wurtzite indium nitride (P6_3mc), +1.5% uniaxial strain along [1-100], other dimensions held | LDA (remark: without LO-TO splitting) | top optical phonon 569 cm⁻¹ [observed: InN (F-43m): highest zone-centre phonon 457 cm⁻¹ (film, Raman scattering)]
ZrVSiGe (Pm) | PET-MAD-S 1.6 (machine-learned potential) (remark: without LO-TO splitting) | top optical phonon 397 cm⁻¹
Pb2STe (P3m1) | PET-OMat-S (machine-learned potential) (remark: without LO-TO splitting) | top optical phonon 184 cm⁻¹
MgAg2 (Immm), -1.5% uniaxial strain along [001] | PET-MAD-S 1.6 (machine-learned potential) (remark: without LO-TO splitting) | top optical phonon 218 cm⁻¹
In2AlP2Sb (Imm2), on the lattice of In2AlAs2Sb | PBEsol (remark: without LO-TO splitting) | top optical phonon 340 cm⁻¹
AsSb3Se2Te4 (R3m) | MACE-MPA-0+D3(BJ) (machine-learned potential) (remark: without LO-TO splitting) | top optical phonon 186 cm⁻¹
KNbO3 (potassium niobate) (Pm-3m) | PBEsol (remark: without LO-TO splitting) | top optical phonon 487 cm⁻¹ [observed: highest zone-centre phonon 826 cm⁻¹ (cubic, 710 K, LO3 mode, IR reflectance)]
CaGeS2 (R-3m) | SevenNet-0 (machine-learned potential) (remark: without LO-TO splitting) | top optical phonon 280 cm⁻¹
AuCu3Sn4 (C2/m) | PW91 (remark: without LO-TO splitting) | top optical phonon 221 cm⁻¹
Ge2Si3C3Sn2 (R3m) | MACE-MPA-0 (machine-learned potential) (remark: without LO-TO splitting) | top optical phonon 665 cm⁻¹
GaAlNP (P3m1) | MACE-MPA-0 (machine-learned potential) (remark: without LO-TO splitting) | top optical phonon 654 cm⁻¹
Zn5S3Se2 (R3m), at 3 GPa | PBEsol (remark: without LO-TO splitting) | top optical phonon 349 cm⁻¹
AgBeN (P2_1/c) | PBEsol (remark: without LO-TO splitting) | top optical phonon 938 cm⁻¹
Hf2Ag (I4/mmm), at 1.5 GPa | PBEsol (remark: without LO-TO splitting) | top optical phonon 164 cm⁻¹
ScAl3C3 (P63/mmc), +0.75% biaxial strain in the (0001) plane | PET-OMAD-S (machine-learned potential) (remark: without LO-TO splitting) | top optical phonon 779 cm⁻¹
Sb2Te3 (antimony telluride) (R-3m), +3% biaxial strain in the (0001) plane | LDA (remark: without LO-TO splitting) | top optical phonon 156 cm⁻¹ [observed: unstrained Sb2Te3 (rhombohedral, R-3m): highest zone-centre phonon 165 cm⁻¹ (Raman spectroscopy)]
LiAlPBr (P6_3mc) | PET-MAD-S 1.6 (machine-learned potential) (remark: without LO-TO splitting) | top optical phonon 585 cm⁻¹
TiGePTe2, sheet, -2% biaxial strain in its plane | PBEsol (remark: without LO-TO splitting) | top optical phonon 309 cm⁻¹
IrCoSi2 (Pmn2_1) | MACE-MPA-0 (machine-learned potential) (remark: doubtful: it relaxed to a cell whose proportions differ from the given one's by over 8%; without LO-TO splitting) | top optical phonon 458 cm⁻¹
wurtzite silver bromide | PBEsol (remark: without LO-TO splitting) | top optical phonon 147 cm⁻¹ [observed: AgBr (Fm-3m): highest zone-centre phonon 79 cm⁻¹ (290 K, far-infrared reflection)]
HfTi3O8 (C222) | PBEsol (remark: without LO-TO splitting) | top optical phonon 833 cm⁻¹
Al4PAs3 (P3m1) | PBE (remark: without LO-TO splitting) | top optical phonon 421 cm⁻¹
CV2 (P-3m1) | PBEsol (remark: without LO-TO splitting) | top optical phonon 703 cm⁻¹
RuB2 (Pmmn), -2.4% uniaxial strain along [100], other dimensions held | PET-MAD-S 1.6 (machine-learned potential) (remark: without LO-TO splitting) | top optical phonon 837 cm⁻¹
Ga3PSb2 (I-4m2), on the lattice of In3PSb2 | RPBE (remark: without LO-TO splitting) | top optical phonon 233 cm⁻¹
ThNiSn (F-43m) | AM05 (remark: without LO-TO splitting) | top optical phonon 156 cm⁻¹
HfPtS4 (P2/m), +1.5% biaxial strain in the (100) plane | optB88-vdW (remark: without LO-TO splitting) | top optical phonon 335 cm⁻¹
Rb5CuSe3 (P-62m), +2% biaxial strain in the (11-20) plane | PET-OMat-S (machine-learned potential) (remark: without LO-TO splitting) | top optical phonon 161 cm⁻¹
2H-copper gallium oxide (P6_3/mmc) | PBEsol (remark: without LO-TO splitting) | top optical phonon 749 cm⁻¹ [observed: CuGaO2 (rhombohedral delafossite, R-3m): highest zone-centre phonon 729 cm⁻¹ (Raman spectroscopy)]
Sn2Zn2S3Se (P3m1) | PBEsol (remark: without LO-TO splitting) | top optical phonon 323 cm⁻¹
RhPt2 (P-3m1), +2.25% biaxial strain in the (0001) plane, other dimensions held | CHGNet 0.3.0 (machine-learned potential) (remark: without LO-TO splitting) | top optical phonon 127 cm⁻¹
YRu2Si2 (I4/mmm), at 12 GPa | PET-OMat-S (machine-learned potential) (remark: without LO-TO splitting) | top optical phonon 450 cm⁻¹